DFT results

With PBEsol, we obtain for Zn5Cu [P4/mmm, #123] a lowest optical-branch frequency at the BZ center (negative for an imaginary mode) of 60.87 cm⁻¹.
Calculations on Rb3K2HgSb2 [R-3m, #166] with LDA (remark: doubtful: it includes the strain energy of another functional's geometry) yield an E_form of -0.4 eV per atom.
Calculations on MgSn2Se2Te [Fmm2] with HSE06 yield a computed Eg (direct) of 0.540 eV.
With G0W0+BSE, we obtain for trirutile Li2TiF6 an EB of the lowest-lying direct exciton of 3.179 eV, a photon energy of the first optically allowed exciton resonance of 7.097 eV and a n(589 nm) with excitonic effects of 1.515.
With SCAN+rVV10, we obtain for AgGaS2 [P3m1, #156] (+3% [11-20] uniaxial strain, lateral dimensions fixed) a computed Eg (direct) of 1.136 eV. As measured, unstrained AgGaS2 (chalcopyrite, I-42d) has a band gap of 2.75 eV.
With OFR2, we obtain for antiperovskite Ca3SnO ((110) plane strained biaxially by -0.75%) an atomic volume of 22 Å³/atom. As measured, unstrained Ca3SnO (Pm-3m) has a volume of 22.59 Å³/atom (diffraction).
Calculations on Sn5SSe9 [P3m1, #156] with HSE06+D3(BJ) yield a computed Eg (direct) of 1.604 eV.
Calculations on Ni5Cu3In4 [P3m1, #156] (P = 12 GPa) with PBEsol yield a DOS within ~0.4 eV of EF of 0.503 states/eV per atom.
With r²SCAN+D3(BJ), we obtain for CdI2-type ZrTe2 (sheared by +2.4% between the [11-20] and [1-100] axes) a mean NN distance of 2.893 angstrom, a shortest Zr–neighbor distance in the first coordination shell of 2.893 angstrom and a maximum first-shell bond length around zirconium of 2.912 angstrom.
With v2-sregTM, we obtain for Co2ZrSi2 [I4/mmm, #139] ((100) plane strained biaxially by +1.5%) a computed energy band gap of 0.0 eV.
Calculations on Pd8Sn2Bi [C2/m, #12] (+0.8% strain applied along the [100] axis) with r²SCAN yield an atomic volume of 17 Å³/atom.
With HSE06+D3(BJ), we obtain for Hf3TiSe5Te3 [P3m1, #156] (+2.4% [1-100] uniaxial strain, lateral dimensions fixed) a DOS within ~0.4 eV of EF of 0.194 states/eV per atom.